DFT results

brannerite-type ZnV2O6, (111) face | r2SCAN+rVV10 | E_surf 0.89 J/m²
CsLaOs4P4 (P4/mmm) | GGA-PBE | magnetic moment per atom 0.00 μ_B/atom
Si: silicon with 2 Pd and 1 H added, in charge state +1, structure 9fdef4 | Our DFT code (PBEsol) | energy difference ΔE with respect to the starting configuration 0.38 eV
silicon containing 10^18.7 gallium atoms per cm³ and grown at 900 °C | VASP (PBEsol) (remark: an upper limit) | log10 of the compensating charge density in cm⁻³ 12
hR3-CaSi2 | r²SCAN | ΔEf -0.43 eV atom⁻¹ [measured: CaSi2 (C12, R-3m): formation enthalpy -151 kJ/mol (298 K)]
Ac3Ni4Si4 (I4/mmm, no. 139) | r2SCAN+rVV10 | magnetic moment per atom 0.00 μ_B/atom
PbCu2SiS4 (Pc), no spin | r2SCAN+rVV10 | mass per unit volume 5.05 g/cm³ | E_coh 4.07 eV atom⁻¹ [measured: PbCu2SiS4 (α, trigonal): density 5.0664 g/cm³ (calculated from X-ray cell)]
orthorhombic KMgCl3 | DD-r2SCANH | Eg^dir − Eg (DD-r2SCANH) 0.00 eV
LuYCu4 (Imm2), interstitial H | r²SCAN | single-atom hydrogen binding energy in the host 0.13 eV | excess volume of the cell with one added H atom over the pristine cell 1.3 Å^3 | Δμ_tot of the cell upon incorporation of a single H atom 0.00 Bohr magnetons
ordered Sr0.2Ca0.8O (I4/m, no. 87) | evGW0 | computed VBM–CBM gap 6.63 eV
NaBiW2O8 (I-4) | HSE | computed VBM–CBM gap 4.15 eV [measured: NaBiW2O8 (alloy, I41/a): band gap 3.47 eV (optical absorption)]
BaRhGe3 (I4mm, no. 107) | r²SCAN | mass per unit volume 7.17 g/cm³ | energy relative to competing phases 10 meV/atom | E_coh 4.41 eV atom⁻¹ | total DOS at the Fermi energy 0.35 per eV per atom
Sr2IrB (P-3m1, no. 164), (11-20) face | r²SCAN | work function Φ 3.04 eV
hexagonal Mg2Ni (P6_222, no. 180) | r²SCAN | computed VBM–CBM gap 0.00 eV
ScAlAs2 (I-42d, no. 122) | HSE06+D3 | magnetic moment per atom 0.00 μ_B/atom
tetragonal BiOCl (P4/nmm, no. 129) | r2SCAN+D4 | magnetic moment per atom 0.00 μ_B/atom
TlMgCl3 (Pnma) | r2SCAN+rVV10 | self-trapped hole (STH) binding energy 0.72 eV | depth of the in-gap state of the self-trapped hole 1.84 eV | self-trapped hole (STH) migration energy 0.21 eV
Mn4Al5Sn (P4/nmm) | r²SCAN | maximum local magnetic moment 3.16 Bohr magnetons | magnetization 0.00 T | absolute DOS spin polarization at EF 0.0 % | FM stabilisation energy against the most favourable competing order -29 meV per magnetic atom
KSiBO4 (P6_3, no. 173) | r²SCAN | ΔEf -2.72 eV atom⁻¹
ordered Cs0.5Na0.5MgH3 (Fm-3m, no. 225) | r²SCAN | mass per unit volume 2.61 g/cm³ | energy relative to competing phases 70 meV/atom | E_coh 2.17 eV atom⁻¹
AcRhSb (P-6m2, no. 187), spin polarization neglected | r²SCAN | cell volume per atom 27.0 Å³/atom
SrEuF4 (P4/mmm, no. 123) | r²SCAN | elongation of the Wulff shape 1 | equilibrium crystal shape (ECS) flatness 1 | proportion of the equilibrium particle surface occupied by the dominant facet type 100 % | weighted surface energy of the Wulff shape 0.43 J/m² | 5 nm particle formation energy -4.102 eV atom⁻¹ | equilibrium morphology sphericity 0.85
SrYScO4 (P4122) | DD-r2SCANH with spin-orbit coupling | computed VBM–CBM gap 6.61 eV
zinc-blende AlP | HSE06+D3 | computed VBM–CBM gap 2.22 eV [measured: band gap 2.45 eV (300 K, indirect absorption edge)]